DFT results

Compound  Symmetry  Method  Result  lab value
CaTiB₂O₆  C2/c  DFT-r2SCAN  calculated minimum direct band gap 3.56 eV  -
Mg₄ZnO₅  I4/m  DFT-HSE06  calculated minimum direct band gap 5.72 eV  -
RbNa₂BaH₅  C2  DFT-HSE06  calculated minimum direct band gap 4.38 eV  -
LuSc₃N₄  R3̄m  DFT-HSE06  calculated minimum direct band gap 1.85 eV  -
BiCuO₂  P2₁/m  DFT-HSE06  calculated minimum direct band gap 2.22 eV  -
RaO  P6₃/mmc  DFT-r2SCAN  calculated minimum direct band gap 2.74 eV  -
Na₃MoO₃N  Pmn2₁  DFT-HSE06  calculated minimum direct band gap 5.15 eV  -
ZnSO₄·H₂O  C2/c  r2SCAN+rVV10  calculated minimum direct band gap 5.26 eV  -
K₃Cu₃SeS₂  Cmcm  DFT-HSE06  calculated minimum direct band gap 1.63 eV  -
NaGe₂N₃  Cmc2₁  DFT-HSE06  calculated minimum direct band gap 4.13 eV  -
beta-MnO₂  -  r2SCANh  calculated minimum direct band gap 1.95 eV; mass density 5.30 g cm⁻³  band gap 0.26 eV (powder), density 5.026 g/cm³ (pyrolusite, given as specific gravity)
Li₃SbS₄  P4̄3m  DFT-HSE06  calculated minimum direct band gap 3.85 eV  -
GaSnO₃Cl  R3̄  DFT-HSE06  calculated minimum direct band gap 3.57 eV  -
BaSnS₃  Pnma  DFT-HSE06  calculated minimum direct band gap 1.94 eV  -
CuNF  R-3m  r2SCAN+D4  calculated minimum direct band gap 1.65 eV  -
K₂Se₂S  Cmc2₁  DFT-HSE06  calculated minimum direct band gap 2.02 eV  -